DFT results

Compound  Space group  Case  Method  Largest principal value of the lattice thermal conductivity tensor at 300 K from r²SCAN with van der Waals interactions [W/m-K]  Mean κ_lat at 300 K with no phonon–isotope scattering (r2SCAN phonon BTE) [W/m-K]  Four-phonon scattering fraction for heat-carrying modes at 300 K from the Boltzmann transport equation with r2SCAN [%]  Cutoff MFP giving half of the total lattice thermal conductivity at 300 K by the BTE with the r2SCAN meta-GGA [nm]  Lattice contribution to the thermal conductivity along a at 300 K (Boltzmann transport, r2SCAN functional) [W/m-K]  b-axis lattice thermal conductivity at 300 K from the Boltzmann transport equation with r2SCAN [W/m-K]  observed
MgBr2  P-3m1  temperature: 300  r²SCAN+rVV10  6.2  4.49  9.0  17.4  6.21  6.21  -
ISSc  Pmmn  temperature: 300  r²SCAN+rVV10  6.8  4.22  14.0  16.6  6.82  5.10  -
1T-Se₂Sn  P3̄m1  temperature: 300  r²SCAN+rVV10  9.7  7.12  4.8  31.7  9.71  9.71  thermal conductivity = 6.9 W/(m K) (single crystal, in the basal plane, 300 K, laser flash)